HSE06 gives a (100)-oriented tetragonal MgTe3 surface (space group P-42_1m, no. 113) (d_slab = 7.8 Å) (remark: doubtful: the cells may differ in a second way, such as a distortion that only some of them made, so their differences needn't come from the stated change) a calculated smallest valence-to-conduction band gap at the same k-point of 1.303 eV.
PBEsol gives tetragonal O6SnSr2Ti (space group I4/m, no. 87) a calculated smallest valence-to-conduction band gap at the same k-point of 3.090 eV.
HSE06@PBE gives the (110) surface of Lu2Si2O7 (space group C2/m) (15.8 Å film) a calculated smallest valence-to-conduction band gap at the same k-point of 5.952 eV. Experimentally, bulk Lu2Si2O7 (C2/m) has an optical gap of 7.15 eV (10 K, exciton peak in synchrotron VUV luminescence excitation).
HSE06 predicts that a (001) film of NaAsF6 (about 8 Å thick (on the ordered crystal's own axes), with H for the outermost F) has a calculated smallest valence-to-conduction band gap at the same k-point of 7.668 eV.
HSE06@PBE gives a 2D form of monoclinic Mo3S8W (space group Pm, no. 6) (1 layer thick) a calculated smallest valence-to-conduction band gap at the same k-point of 2.408 eV.
LDA predicts that a (010)-oriented monoclinic Ge5SSeTe3 surface (space group Cm, no. 8) (d_slab = 6.2 Å) has a calculated smallest valence-to-conduction band gap at the same k-point of 0.785 eV.
r²SCAN predicts that a sheet of MgGeBr6 (space group R3) (1 layer) has a calculated smallest valence-to-conduction band gap at the same k-point of 1.889 eV.
PBE gives a (010)-oriented monoclinic Bi2S3Sb2Te3 surface (space group Cm, no. 8) (d_slab = 6.2 Å) (remark: doubtful: the cell's symmetry or starting geometry may have kept it from a lower structure) a calculated smallest valence-to-conduction band gap at the same k-point of 0.338 eV.
PBE+D3(BJ) predicts that a 2D form of monoclinic BiSbTe3 (space group P2/m, no. 10) (1 layer thick) has a calculated smallest valence-to-conduction band gap at the same k-point of 1.041 eV.
r²SCAN gives a (11-20)-oriented wurtzite boron nitride surface (d_slab = 7.7 Å) a calculated smallest valence-to-conduction band gap at the same k-point of 4.844 eV. In experiments on BN (hexagonal layered, P63/mmc), the smallest direct gap is 6.36 eV (film, 300 K, photocurrent excitation spectroscopy).
HSE06@PBE gives orthorhombic MoS4W (space group Pmmn, no. 59) a calculated smallest valence-to-conduction band gap at the same k-point of 1.925 eV. Experiment gives Mo0.5W0.5S2 (alloy, 2H, P63/mmc) a smallest direct gap of 1.94 eV (80 K, reflectance spectroscopy).
PBE predicts that rhombohedral AgS2Sc (space group R3m, no. 160) has a calculated smallest valence-to-conduction band gap at the same k-point of 1.917 eV.
r²SCAN gives orthorhombic AlGa4Sb5 (space group Imm2, no. 44) a calculated smallest valence-to-conduction band gap at the same k-point of 0.656 eV. Measurements on Al0.2Ga0.8Sb (alloy, F-43m) find a band gap of 0.94 eV (300 K, cast ingot, p-type 8.6e17 to 2.8e18 cm-3, optical).
PBEsol predicts that a (100)-oriented monoclinic Al2Cl3Ga2P3 surface (space group C2, no. 5) (d_slab = 15.4 Å) has a calculated smallest valence-to-conduction band gap at the same k-point of 1.313 eV.
PBEsol predicts that a (11-20)-oriented rhombohedral AlAsBN surface (space group R3m, no. 160) (d_slab = 6.5 Å) has a calculated smallest valence-to-conduction band gap at the same k-point of 1.259 eV.
HSE06@PBE gives a (010)-oriented monoclinic AlAs2Ga surface (space group Cm, no. 8) (d_slab = 4.0 Å) a calculated smallest valence-to-conduction band gap at the same k-point of 2.553 eV.
HSE06@PBE gives a 2D form of trigonal SeTeW (space group P-3m1, no. 164) (4-layer stack) a calculated smallest valence-to-conduction band gap at the same k-point of 1.968 eV.
PBE0@PBE predicts that a (11-20)-oriented layered α-lithium aluminium oxide surface (d_slab = 5.6 Å) has a calculated smallest valence-to-conduction band gap at the same k-point of 5.896 eV.
PBE0@PBE predicts that a (001) slab of cubic ruthenium ditelluride (RuTe2) (space group Pa-3, no. 205) (d_slab = 6.5 Å) has a calculated smallest valence-to-conduction band gap at the same k-point of 1.622 eV.
HSE06+D3(BJ)-ATM gives rhombohedral GaIn4P5 (space group R3m, no. 160) a calculated smallest valence-to-conduction band gap at the same k-point of 1.290 eV. In the lab, Ga0.2In0.8P (alloy, F-43m) shows a band gap of 1.54 eV (single crystal, 300 K, direct, absorption).
GLLB-SC gives Zn2Ti3O8 (space group R-3m) a calculated smallest valence-to-conduction band gap at the same k-point of 4.122 eV.
PBEsol predicts that tetragonal LaO8Si2Ta (space group I-4m2, no. 119) has a calculated smallest valence-to-conduction band gap at the same k-point of 3.161 eV.
HSE03 predicts that a sheet of Sb2Te3 (space group R-3m) (3 layers) has a calculated smallest valence-to-conduction band gap at the same k-point of 0.377 eV.
LDA predicts that orthorhombic GaN2Sc (space group Pmmn, no. 59) has a calculated smallest valence-to-conduction band gap at the same k-point of 1.423 eV.